BaAmVO₄ (I4mm) was studied in r2SCAN+U, where its volume magnetization μ_0M equals 0.96 T and its P(E_F) equals 100 %.

norsethite BaMg(CO₃)₂ (R-3c) was studied in r²SCAN, where its modulus of rigidity equals 28.8 GPa, its Young modulus equals 76.7 GPa, its Poisson coefficient equals 0.33, its D_calc equals 3.83 g/cm3, its bulk modulus of elasticity equals 64.9 GPa and its universal anisotropy index (5G_V/G_R + K_V/K_R − 6) equals 3.6. In the lab, it shows a bulk modulus of 66.2 GPa (single crystal, single-crystal X-ray diffraction in a diamond-anvil cell). In the lab, BaMg(CO3)2 (norsethite, R32) shows a density of 3.84 g/cm³ (calculated from lattice constants, X-ray density).

Within r²SCAN, Sr₂Au₄InGe₃ (P-4m2) is found to have a 11 component of the elastic stiffness tensor in Voigt notation of 114 GPa, a 12 component of the elastic stiffness tensor in Voigt notation of 42.9 GPa, a 13 component of the elastic stiffness tensor in Voigt notation of 68.1 GPa, a 33 component of the elastic stiffness tensor in Voigt notation of 116 GPa, a 44 component of the elastic stiffness tensor in Voigt notation of 29.4 GPa and a 66 component of the elastic stiffness tensor in Voigt notation of 21.8 GPa.

Within r2SCAN+U+rVV10, CsAgMn2I8 (R-3) is found to have an occupation n_5p per Cs atom of 6.0, a cesium 5p band centre (filled states only, Fermi level at zero) of -7.67 eV, an occupation n_4d per Ag atom of 9.7, a silver 4d band centre (filled states only, Fermi level at zero) of -3.75 eV, an occupation n_3d per Mn atom of 5.3 and a manganese 3d band centre (filled states only, Fermi level at zero) of -3.84 eV.

Within r2SCAN+rVV10, CsSrBiBr6 (P312) is found to have an average volume per atom of 42.4 Å^3/atom.

BaPtBr₅ (C2/c) was studied in r2SCAN+rVV10, where its C_abs/V of a small sphere in water (400–700 nm) equals 13 μm²/μm³ and its C_abs/V of a small sphere in water (700–1350 nm) equals 13 μm²/μm³.

Within r2SCAN+U, K5NpF9 (Cmc21) is found to have an E_form of -3.37 eV per atom.

Within r2SCAN+U, Sr2NiRuO6 (I4/m) is found to have a first-neighbor distance r(Ru–O) of 1.91 Å, a first-neighbor distance r(Ni–O) of 2.02 Å and a first-neighbor distance r(Sr–O) of 2.60 Å.

Within r²SCAN, RbPuF₆ (R-3) is found to have an in-plane (ab) hole effective mass of 49 m_e.

NaBaAlS₃ (Pnma) was studied in r²SCAN, where its average Bader charge of Na equals 0.87 e, its average Bader charge of Ba equals 1.50 e, its average Bader charge of Al equals 2.34 e and its average Bader charge of S equals -1.57 e.

Within r²SCAN, ScFe₂GaC (Cmcm) is found to have a scandium electric field gradient (V_zz) of 2.38 ×10²¹ V/m², an EFG asymmetry parameter η at the Sc site of 0.16, a magnitude of C_Q(Sc) of 12.7 MHz, a highest NQR transition frequency for Sc of 2.71 MHz, an iron electric field gradient (V_zz) of -4.14 ×10²¹ V/m² and an EFG asymmetry parameter η at the Fe site of 0.82.

Within r²SCAN, ZrV₆P₄ (P-6m2) is found to have a CIELAB lightness L* of 79, an a* value of 1, a CIE 1976 b* coordinate of 2 and a chroma in the CIE L*a*b* colour space of 2.

Within r²SCAN, Sc₂MgZn₂ (P4/mbm) is found to have an E_form of -0.31 eV per atom.

CaCr₂Al₂₀ (Fd-3m) was studied in r²SCAN, where its modulus of rigidity equals 54.4 GPa, its Young modulus equals 135 GPa, its Poisson coefficient equals 0.24, its D_calc equals 3.05 g/cm3, its bulk modulus of elasticity equals 87.6 GPa and its universal anisotropy index (5G_V/G_R + K_V/K_R − 6) equals 0.05.

Within r²SCAN, Sr₂Pt₃Zn₄In (P-4m2) is found to have an E_form of -0.66 eV per atom.

Within r²SCAN, La₂Co₂O₃Se₂ (I4/mmm) is found to have a largest magnetic moment from the spin density integrated over an atomic sphere of 2.38 μ_B and an energy of the most stable non-altermagnetic spin configuration with respect to the most stable altermagnetic one of -42 meV per magnetic atom. In the lab, it shows an ordered moment of 3.29 μB (for Co, neutron powder diffraction).

Within r²SCAN, La₂Au₃ZnSi₄ (P-4m2) is found to have a λ at the reflectance dip of 660 nm and a R at the reflectance dip of 49 %.

ThIr₃B₂ (P6/mmm) was studied in r²SCAN, where its E_form equals -0.75 eV per atom.

Within r²SCAN, Sr2Au4In3 (Cmce) is found to have a CIELAB lightness L* of 89, an a* value of 0.00, a CIE 1976 b* coordinate of 3 and a chroma in the CIE L*a*b* colour space of 3.

RbFe₂PdCl₈ (C2/m) was studied in r2SCAN+U+rVV10 shifted to the HSE06 gap, where its absorption threshold for vertical transitions at α = 10 μm⁻¹ equals 1.81 eV and its photovoltaic efficiency limit of a 0.5 μm film from direct optical transitions equals 30.3 %.

Ca5GeBr12 (C2/m) was studied in r2SCAN+rVV10, where its valence band DOS mass equals 6.8 m_e, its N_v at 300 K equals 4.4e+20 cm⁻³ and its ΔE(VB1–VB2) equals 0.59 eV.

MnPt₁₂Sb₃ (P4/mmm) was studied in r²SCAN, where its density of states at the Fermi level with spin-orbit coupling equals 0.31 per eV per atom.

Cs₃Ba₂PaTe₆ (C2/m) was studied in r2SCAN+rVV10, where its barium electric field gradient (V_zz) equals 3.59 ×10²¹ V/m², its EFG asymmetry parameter η at the Ba site equals 0.27, its magnitude of C_Q(Ba) equals 20.5 MHz, its highest NQR transition frequency for Ba equals 10.4 MHz, its protactinium electric field gradient (V_zz) equals 0.96 ×10²¹ V/m² and its EFG asymmetry parameter η at the Pa site equals 0.50.

CsKPtS₂ (Imm2) was studied in r2SCAN+rVV10, where its electron DOS mass m_de equals 3.5 m_e, its CB effective density of states at 300 K equals 1.6e+20 cm⁻³, its splitting between the lowest and second-lowest conduction bands equals 1.64 eV, its m_h* equals 1.3 m_e, its valence band DOS mass equals 1.4 m_e and its N_v at 300 K equals 4.2e+19 cm⁻³.